DFT results

In₂PAs (Pmc2₁) | r2SCAN | density 5.143 g/cm³ | mean distance to the nearest neighbour 2.579 Å | lattice constant a 4.240 Å | lattice constant b 7.340 Å | lattice constant c 6.961 Å | mean distance from the In site to its 4 nearest neighbours 2.601 Å
body-centered tetragonal ZnO | r2SCAN | density 5.473 g/cm³ | mean distance to the nearest neighbour 1.939 Å | lattice constant a 5.513 Å | lattice constant c 3.249 Å | mean distance from the Zn site to its 4 nearest neighbours 1.974 Å; vs measured: ZnO (hexagonal, P63mc): density 5.7 g/cm³ (293 K)
InNbO₄ (I4̄m2) | HSE06 | density 5.441 g/cm³ | mean distance to the nearest neighbour 1.996 Å | lattice constant a 3.865 Å | lattice constant c 11.10 Å | mean distance from the In site to its 6 nearest neighbours 2.198 Å
ScCu4Zn (F-43m) | r2SCAN | density 7.470 g/cm³ | mean distance to the nearest neighbour 2.561 Å | lattice constant a 6.869 Å | mean distance from the Zn site to its 16 nearest neighbours 2.879 Å
Hg2ZnSSe2 (P3m1) | r2SCAN | density 6.986 g/cm³ | mean distance to the nearest neighbour 2.521 Å | lattice constant a 4.159 Å | lattice constant c 20.84 Å | mean distance from the Hg site to its 4 nearest neighbours 2.623 Å
LaPt2AgSi2 (P-3m1) | r2SCAN | density 10.26 g/cm³ | mean distance to the nearest neighbour 2.651 Å | lattice constant a 4.260 Å | lattice constant c 7.140 Å | mean distance from the Ag site to its 12 nearest neighbours 2.813 Å
SICl (P1) | r²SCAN+D3(BJ) | density 3.108 g/cm³ | mean distance to the nearest neighbour 2.304 Å | lattice constant a 5.764 Å | lattice constant b 5.768 Å | lattice constant c 6.255 Å | mean distance from the S site to its first shell of neighbours 2.221 Å
beta-TaNO (P21/c) | PBEsol | density 11.02 g/cm³ | mean distance to the nearest neighbour 2.023 Å | lattice constant a 4.958 Å | lattice constant b 5.028 Å | lattice constant c 5.178 Å | β of the conventional cell 99.82 °; vs measured: a = 4.968, b = 5.037, c = 5.185 Å (powder, on the paper's own axes)
HfSn₂S₆ (R3̄) | r²SCAN+D3(BJ) | density 4.858 g/cm³ | mean distance to the nearest neighbour 2.565 Å | lattice constant a 6.343 Å | lattice constant c 17.90 Å | mean distance from the Sn site to its 6 nearest neighbours 2.565 Å
MoRu₂ (Cmcm) | r2SCAN | density 11.63 g/cm³ | mean distance to the nearest neighbour 2.678 Å | lattice constant a 2.752 Å | lattice constant b 14.19 Å | lattice constant c 4.359 Å | mean distance from the Ru site to its 12 nearest neighbours 2.717 Å
MgZrPdAg (F4̄3m) | r2SCAN | density 7.555 g/cm³ | mean distance to the nearest neighbour 2.866 Å | lattice constant a 6.619 Å | mean distance from the Pd site to its 8 nearest neighbours 2.866 Å
HfThF₈ (I4̄m2) | HSE06 | density 6.530 g/cm³ | mean distance to the nearest neighbour 2.124 Å | lattice constant a 6.949 Å | lattice constant c 5.924 Å | mean distance from the F site to its first shell of neighbours 2.260 Å
ZrPbO4 (I-4m2) | r2SCAN | density 6.553 g/cm³ | mean distance to the nearest neighbour 2.105 Å | lattice constant a 4.030 Å | lattice constant c 11.31 Å | mean distance from the Pb site to its 6 nearest neighbours 2.172 Å
KNbSe₃ (Amm2) | PBEsol | density 4.650 g/cm³ | mean distance to the nearest neighbour 2.609 Å | lattice constant a 4.832 Å | lattice constant b 7.220 Å | lattice constant c 7.552 Å | mean distance from the Se site to its first shell of neighbours 2.463 Å
Ba₂MnTeO₆ (Fm3̄m), +1.5% biaxial strain parallel to (001) | HSE06 (remark: not the ground state) | density 6.512 g/cm³ | mean distance to the nearest neighbour 2.148 Å | shortest distance from Mn to its first shell of neighbours 2.126 Å | longest distance from Mn to its first shell of neighbours 2.235 Å | strain normal to the (001) plane -1.380 %
orthorhombic CsSnBr₃ (Pnma) | HSE06 | density 4.238 g/cm³ | mean distance to the nearest neighbour 3.047 Å | lattice constant a 9.857 Å | lattice constant b 4.564 Å | lattice constant c 17.11 Å | mean distance from the Sn site to its 6 nearest neighbours 3.060 Å
Sc₃GaO (Pmmm) | r2SCAN | density 4.363 g/cm³ | mean distance to the nearest neighbour 2.346 Å | lattice constant a 3.294 Å | lattice constant b 4.214 Å | lattice constant c 6.049 Å | shortest distance from Ga to another atom 3.025 Å
VFeCoGa (F-43m), -0.8% biaxial strain in the (001) plane | r2SCAN | density 8.463 g/cm³ | mean distance to the nearest neighbour 2.467 Å | shortest distance from Ga to its first shell of neighbours 2.467 Å | longest distance from Ga to its first shell of neighbours 2.467 Å | strain normal to the (001) plane 1.071 %
Mg₃HgTe₄ (Cmmm) | r2SCAN | density 5.978 g/cm³ | mean distance to the nearest neighbour 2.936 Å | lattice constant a 8.451 Å | lattice constant b 12.17 Å | lattice constant c 4.234 Å | mean distance from the Te site to its 6 nearest neighbours 3.010 Å
In₂GaAlAs₄ (P4̄m2) | r2SCAN | density 5.095 g/cm³ | mean distance to the nearest neighbour 2.515 Å | lattice constant a 4.162 Å | lattice constant c 11.78 Å | mean distance from the As site to its 4 nearest neighbours 2.551 Å
Ga₄NAs₂Bi (I4̄2m) | r2SCAN | density 6.470 g/cm³ | mean distance to the nearest neighbour 2.206 Å | lattice constant a 5.582 Å | lattice constant c 10.74 Å | mean distance from the Bi site to its 4 nearest neighbours 2.701 Å
ScIn₅N₆ (P3m1) | r2SCAN | density 6.327 g/cm³ | mean distance to the nearest neighbour 2.145 Å | lattice constant a 3.546 Å | lattice constant c 16.95 Å | mean distance from the In site to its 4 nearest neighbours 2.163 Å
AlPS₂Te₂ (P1) | r2SCAN | density 3.611 g/cm³ | mean distance to the nearest neighbour 2.243 Å | lattice constant a 6.019 Å | lattice constant b 6.061 Å | lattice constant c 6.092 Å | mean distance from Te to its 2 nearest neighbours 2.562 Å
BaAuIn₂Ge (I4mm) | r2SCAN | density 8.141 g/cm³ | mean distance to the nearest neighbour 2.859 Å | lattice constant a 4.705 Å | lattice constant c 11.73 Å | mean distance from the In site to its 4 nearest neighbours 2.871 Å
La3Ag2Al (P-3m1) | r2SCAN | density 6.545 g/cm³ | mean distance to the nearest neighbour 3.242 Å | lattice constant a 5.369 Å | lattice constant c 6.703 Å | mean distance from the La site to its 14 nearest neighbours 3.533 Å
Cd6PtAg (Amm2) | r2SCAN | density 9.884 g/cm³ | mean distance to the nearest neighbour 2.761 Å | lattice constant a 8.555 Å | lattice constant b 4.708 Å | lattice constant c 8.154 Å | mean distance from the Cd site to its first shell of neighbours 2.852 Å
K₂C₄N₄IBr (C2/m) | PBEsol | density 2.176 g/cm³ | mean distance to the nearest neighbour 1.612 Å | lattice constant a 19.47 Å | lattice constant b 4.461 Å | lattice constant c 7.307 Å | β of the conventional cell 110.7 °
BeZnTe₂ (P4̄m2) | r2SCAN | density 5.359 g/cm³ | mean distance to the nearest neighbour 2.517 Å | mean distance from Zn to its 4 nearest neighbours 2.622 Å | mean distance from Be to its 4 nearest neighbours 2.482 Å
Sn₅PbAs₆ (Cm) | r²SCAN+D3(BJ) | density 6.168 g/cm³ | mean distance to the nearest neighbour 2.655 Å | lattice constant a 16.55 Å | lattice constant b 4.087 Å | lattice constant c 10.05 Å | β of the conventional cell 97.92 °
Sn₄PbSi₃ (R3m) | r2SCAN | density 5.317 g/cm³ | mean distance to the nearest neighbour 2.609 Å | lattice constant a 4.382 Å | lattice constant c 43.18 Å | mean distance from the Pb site to its 4 nearest neighbours 2.737 Å
In₄PBiSb₂ (R3m) | r2SCAN | density 5.837 g/cm³ | mean distance to the nearest neighbour 2.742 Å | lattice constant a 4.555 Å | lattice constant c 44.78 Å | mean distance from the Bi site to its 4 nearest neighbours 2.869 Å
Ba4Hf3PbO12 (P4/mmm) | r2SCAN | density 8.300 g/cm³ | mean distance to the nearest neighbour 2.264 Å | lattice constant a 4.203 Å | lattice constant c 16.81 Å | mean distance from the Pb site to its 4 nearest neighbours 2.102 Å